Simulation summary

* SnGeSTe (11-20) in R3m, 6.2 Å thick layer: DFT-PBEsol calculated Eg^dir 0.480 eV
* Al4P3As in R3m: DFT (LDA) calculated Eg^dir 2.193 eV
* SrGaSiH (11-20) in P3m1, 4.2 Å thick layer: HSE06@PBE calculated Eg^dir 1.591 eV
* Cd2ZnS2Se in Cm: HSE06@PBE calculated Eg^dir 2.055 eV
* Zn2GeP2Cl2 in C2, sheet, 1 layer: HSE06@PBE calculated Eg^dir 1.877 eV
* SnSb2S2Te2 in R3m, 2D form, 1L: hybrid DFT (HSE06) calculated Eg^dir 0.673 eV
* Ge2SiN4 (010) in P21/m, 6.0 Å thick layer: DFT-PBEsol calculated Eg^dir 1.452 eV
* orthorhombic MgSiN2 in Pna21: HSE06@PBE calculated Eg^dir 5.755 eV; vs experimental value: MgSiN2 (Pna21): smallest direct gap = 6.35 eV (film, optical transmittance)
* hexagonal InGaO3 (10-10) in P63/mmc, 11.5 Å thick layer: HSE06@PBE calculated Eg^dir 2.663 eV; vs experimental value: bulk InGaO3 (β-Ga2O3 type, C2/m): band gap = 3.3 eV (approximate)
* HfZrSe4 in P21/m: HSE06@PBE calculated Eg^dir 1.543 eV
* Ga2AlAs3 (11-20) in P3m1, 6.0 Å thick layer: DFT-PBEsol calculated Eg^dir 0.523 eV
* zinc-blende CdS in F-43m, (110) surface, 10.3 Å film: SCAN calculated Eg^dir 1.927 eV; vs experimental value: bulk CdS (β, zincblende, F-43m): band gap = 2.5 eV
* Al3As2Sb in Imm2, (010) surface, 6.2 Å film: HSEsol (remark: doubtful: the gap is so narrow that the bands may be crossed or inverted) calculated Eg^dir 1.209 eV
* CaH2 in Fm-3m, (110) surface, 22.8 Å film: DFT (LDA) (remark: doubtful: the gap is so narrow that the bands may be crossed or inverted) calculated Eg^dir 0.192 eV
* GeSi2 (100) in C2/m, hydrogen-terminated film, 11.7 Å thick: PBE0@PBE calculated Eg^dir 2.281 eV
* BaZnOS in Cmcm: HSEsol calculated Eg^dir 3.677 eV
* Cs2TiCl6 in Fm-3m: hybrid DFT (HSE06) calculated Eg^dir 3.645 eV
* Bi2O2Te, (101) film, about 8 Å thick (on the ordered crystal's own axes), with La for the outermost Bi: r²SCAN+D3(BJ) calculated Eg^dir 1.678 eV
* rock-salt RbCl in Fm-3m, (001) surface, 6.5 Å film: hybrid DFT (HSE06) calculated Eg^dir 5.925 eV; vs experimental value: bulk RbCl (NaCl type, Fm-3m): band gap = 8.2 eV
* HfZrO4 in Cmmm, (100) surface, 13.7 Å film: DFT (r2SCAN) calculated Eg^dir 4.192 eV
* BiSi2NbO8 in I-4m2, (100) surface, 10.3 Å film: DFT-PBE calculated Eg^dir 1.815 eV
* α-cristobalite GeO2 (001) in P41212, 9.0 Å thick layer: HSE06@PBE calculated Eg^dir 4.079 eV; vs experimental value: bulk GeO2 (rutile, P42/mnm): band gap = 4.68 eV (10 K, optical absorption)
* YAlO3 in R-3c, (11-20) surface, 5.3 Å film: DFT-PBEsol calculated Eg^dir 4.043 eV
* Zn4S3Se (11-20) in P3m1, 3.8 Å thick layer: PBE+D3 calculated Eg^dir 3.153 eV